DFT results

Al1 C4 Si1 Zr6 (P$\bar{6}$m2, hexagonal) / PBE (remark: doubtful: it includes the strain energy of another functional's geometry) / formation energy from the elements: -0.8 eV per atom
Cu1 Sb1 Sr1 (F$\bar{4}$3m, cubic) / PBE+D3 (remark: doubtful) / isotropic shear modulus μ (Hill approximation): 18.85 GPa / Young's modulus (Voigt–Reuss–Hill average): 50.80 GPa / C11: 115.1 GPa / C12: 25.75 GPa / C44: 9.64 GPa / Poisson's ratio (Hill): 0.348 [measured: Cu1 Sb1 Sr1 (P63/mmc): shear modulus = 35 GPa (polycrystal, 99% dense, 295 K, sing-around ultrasonics), Young's modulus = 85 GPa (polycrystal, 99% dense, 295 K, sing-around ultrasonics)]
SnSSe, sheet / PBE / electron band mass: 0.35 m_0
Ag1 Au2 Pt1 (F$\bar{4}$3m, cubic) / RPBE (remark: without LO-TO splitting) / ω$_{max}$(Γ): 149 cm^-1
In2 N5 Sc2 Y1 (Imm2, orthorhombic) / MACE-MPA-0 (machine-learned potential) / isotropic shear modulus μ (Hill approximation): 107.9 GPa / Young's modulus (Voigt–Reuss–Hill average): 268.4 GPa / Poisson's ratio (Hill): 0.243 / aggregate compressional wave velocity V$_{P}$: 7.146 km/s / polycrystalline shear wave velocity: 4.162 km/s / θ$_{D}$^el: 588.4 K
Ge8 Si7 Sn1 (Pm, monoclinic), (100) biaxial strain, ε = -1% / PBEsol / unit-cell parameter a: 6.901 Å / lattice constant b: 3.928 Å / lattice constant c: 13.02 Å / ρ: 4.278 g/cc / nearest-neighbor distance averaged over all atoms: 2.391 Å / shortest center-to-vertex distance in the Si coordination polyhedron: 2.345 Å
Al2 Fe3 Mo3 (R$\bar{3}$m, rhombohedral), at the lattice parameters of Mo$_{3}$Fe$_{3}$Ga$_{2}$ / PW91 / DOS within ~0.2 eV of E$_{F}$: 0.685 states/eV per atom / spin polarization near the Fermi level: 7.64 % / highest spin magnetic moment among all atomic sites: 1.949 μ_B
magnesite (magnesium carbonate) (R$\bar{3}$c, rhombohedral), +1.2% strain applied along the [11$\bar{2}$0] axis / PBE+D3 / calculated bandgap energy: 4.9 eV
PdSi (P213) / PET-MAD-S 1.6 (machine-learned potential) / aggregate compressional wave velocity V$_{P}$: 4.721 km/s / polycrystalline shear wave velocity: 1.634 km/s / θ$_{D}$^el: 228.6 K
K1 Li1 Nb1 O6 Ta1 (R3, rhombohedral) / PBEsol / calculated bandgap energy: 2.6 eV
Ag1 Co1 (R$\bar{3}$m, rhombohedral), +2.25% [0001] uniaxial strain, lateral dimensions fixed / EAM (force field) / ΔE vs. the undeformed cell: 5.606 meV/atom / uniaxial stress (tension positive): 5.467 GPa
Ga3AlN2P2 (P3m1) / PET-OMat-S (machine-learned potential) / formation energy from the elements: -0.4 eV per atom
Ni2MnIn (Fm-3m) / CHGNet 0.3.0 (machine-learned potential) / mean atomic volume: 14 Å³/atom [measured: volume = 14.01 Å³/atom (diffraction)]
Au1 Br4 In1 (R$\bar{3}$m, rhombohedral) / PBE+D3(BJ) / formation energy from the elements: -0.5 eV per atom
InBP2 (P3m1) / PET-MAD-S 1.6 (machine-learned potential) / C44: 43.14 GPa / Poisson's ratio (Hill): 0.271 / Vickers hardness H$_{V}$ from an empirical formula: 7.299 GPa / aggregate compressional wave velocity V$_{P}$: 5.987 km/s / polycrystalline shear wave velocity: 3.356 km/s / θ$_{D}$^el: 423.2 K
Mn1 Ni1 Pd1 Pt1 (Pmmm, orthorhombic) / PET-OMat-S (machine-learned potential) / formation energy from the elements: -0.3 eV per atom
GaAl3O6 (Cm), +1.6% uniaxial strain along [001] / GLLB-SC / electron band mass: 0.40 m_0
La2Ti2O7 (Cmc21), +1% biaxial strain in the (001) plane / r2SCAN / mean atomic volume: 13 Å³/atom [measured: unstrained La2Ti2O7 (P21): volume = 12.65 Å³/atom (diffraction)]
Fe2CoNiB2 (Cm) / SevenNet-0 (machine-learned potential) / formation energy from the elements: -0.3 eV per atom
Co1 Ru1 Si2 (P4/mmm, tetragonal), at 12 GPa / LDA / DOS within ~0.2 eV of E$_{F}$: 0.434 states/eV per atom
Cr1 Nb1 S4 (P$\bar{6}$m2, hexagonal), (0001) biaxial strain, ε = -0.5% / rVV10 (remark: doubtful) / mean atomic volume: 18 Å³/atom
CrZn2Te3 (Imm2), at 6 GPa / WC / DOS within ~0.2 eV of E$_{F}$: 0.355 states/eV per atom / spin polarization near the Fermi level: 100 % / highest spin magnetic moment among all atomic sites: 3.295 μ_B
In3PSb2 (Cmcm) / PBE (remark: doubtful: the cells may differ in a second way, such as a distortion that only some of them made, so their differences needn't come from the stated change) / mean atomic volume: 26 Å³/atom
Co1 F5 Sc1 (Cmcm, orthorhombic) / PBE+U / highest spin magnetic moment among all atomic sites: 2.810 μ_B
Pb1 Se2 Sn1 (R$\bar{3}$m, rhombohedral), (10$\bar{1}$0) biaxial strain, ε = -3.6% / PBEsol / mean atomic volume: 26 Å³/atom
GeSi11 (Cm) / Tersoff (force field) / B$_{0}$: 96 GPa
CdCrO4 (I41/amd) / LAK / electron band mass: 5.78 m_0
3R-molybdenum disulfide, +2.4% strain applied along the [11$\bar{2}$0] axis / HSE06 / calculated minimum direct band gap: 2.120 eV
Al2 Cu1 Ni1 (P4/mmm, tetragonal), at the lattice parameters of RuCuAl$_{2}$ / PBEsol / calculated bandgap energy: 0.0 eV
In4 P3 Sb1 (Amm2, orthorhombic), -1.2% strain applied along the [010] axis / PBE / maximum first-shell P–neighbour separation r$_{max}$: 2.650 Å / average Poisson strain: 0.321 %
Al1 Au1 O3 (C2/c, monoclinic) / PBE / hole effective mass (harmonic mean over directions): 1.787 m_0
Ga2TeSe (P-6m2), -2.4% uniaxial strain along [11-20] / HSE06 / calculated minimum direct band gap: 0.949 eV [measured: GaTe0.5Se0.5 (alloy, monoclinic, C2/m): band gap = 1.8 eV (nanostructure, photoluminescence)]